Benchmark for beta-SiB3

### Band gap
| source | value | notes |
|---|---|---|
| lab | 2.0 eV | diffuse reflectance |
| SCAN | 1.63 eV | calculated |
| HSE06 | 2.16 eV | calculated |
| GW (G0W0 from r2SCAN) | 2.24 eV | calculated |
| TASK | 1.56 eV | calculated |
| r2SCAN | 1.54 eV | calculated |
| DD-r2SCANH | 2.07 eV | calculated |
| r2SCAN+rVV10 | 1.51 eV | calculated |

### Density
| source | value | notes |
|---|---|---|
| lab | 2.52 g/cm³ | orthorhombic |
| lab | 2.47 g/cm³ | orthorhombic, 298 K |
| r2SCAN+rVV10 | 2.47 g/cm³ | calculated |
| SCAN | 2.49 g/cm³ | calculated |
| r2SCAN | 2.47 g/cm³ | calculated |
| HSE06 | 2.48 g/cm³ | calculated |